DFT results

| formula | space group | system | method | remark | result | experiment |
|---|---|---|---|---|---|---|
| trigonal Te | - | +2% (0001) biaxial strain | r²SCAN+D3(BJ) | without LO-TO splitting | highest optical phonon frequency at Γ 142 cm^-1 | unstrained Te (P3221): highest zone-centre phonon = 142 cm⁻¹ (Raman) |
| CsH2AsO4 | P21/m | -0.5% uniaxial strain along [100] | HSE06@PBE | - | calculated band gap 5.7 eV | - |
| MgSn5O6 | Cm, No. 8 | at a pressure of 20 GPa | r²SCAN+D3(BJ) | - | length of lattice vector a 9.568 Å; unit cell dimension b 5.125 Å; length of lattice vector c 6.554 Å; mass density 7.431 g/cm^3; mean distance to the closest neighbouring atom 2.054 Å; shortest bond length from O to its first coordination sphere 1.958 Å | - |
| YSi2NbO8 | I-4, No. 82 | - | SevenNet-l3i5 (machine-learned potential) | - | average volume per atom 10 Å3/atom | - |
| Ga2AlSbAs2 | P3m1 | - | DFT (PBEsol) | - | average volume per atom 25 Å3/atom | - |
| Heusler MnNi2Ge | Fm-3m, No. 225 | +3% strain along [001], no Poisson relaxation | DFT (PBEsol) | - | mean distance to the closest neighbouring atom 2.500 Å; shortest bond length from Ge to its first coordination sphere 2.500 Å; longest center-to-vertex distance in the Ge coordination polyhedron 2.500 Å | - |
| ordered CdSe0.2Te0.8 | I4/mmm, No. 139 | at a pressure of 1 GPa | DFT (r2SCAN) | - | calculated band gap 0.0 eV | CdSe0.2Te0.8 (alloy, F-43m) at ambient pressure: band gap = 1.43 eV (photoluminescence) |
| SrZrO3 | Imma, No. 74 | - | DFT (PBE) | - | formation energy -3.3 eV atom⁻¹ | SrZrO3 (Pnma): formation enthalpy = -1767.3 kJ/mol (298 K) |